Simulation summary

compound; space group; case; method; calculated energy band gap [eV]; measured
chalcopyrite CdSiSb2; -; -; HSEsol; 1.02; -
Tl2HgSnSe4; I-42m; -; HSE06; 1.14; band gap = 1.26 eV
ZrSnO4; P2/c; -; DD-r²SCANH with spin-orbit coupling; 6.27; -
wurtzite-derived ZnTiN2; -; start: r²SCAN; GW (G0W0 from r²SCAN); 3.61; -
RbAg5Se3; P4/nbm; -; HSE06 with spin-orbit coupling; 0.00; -
orthorhombic CaHfO3; Pnma; -; HSE06; 6.15; -
Lu12TaSb3O28; C2/m; -; r²SCANh; 4.78; -
Sr2Sc2Sn2O; I4/mmm; -; HSE06; 0.00; -
LiSrSb; Pnma; -; HSE06; 1.21; -
Ta5S2; I4/mmm; -; rev-vdW-DF2; 0.00; -
Bi15ScNb16O64; P1; -; HSE06; 3.82; -
ordered In0.75Al1.25O3; Ia-3d; -; HSE06; 4.26; -
CoGa15Si16O48; P31m; -; PBE0; 3.03; -
KAgTe; P4/nmm; -; DD-RSH-CAM with spin-orbit coupling; 1.90; -
β-TeO2; Pbca; -; HSE06+D3; 3.34; optical gap = 3.7 eV (optical absorption)
ordered In2Se0.5S2.5; Pmmn; -; HSE06; 1.25; -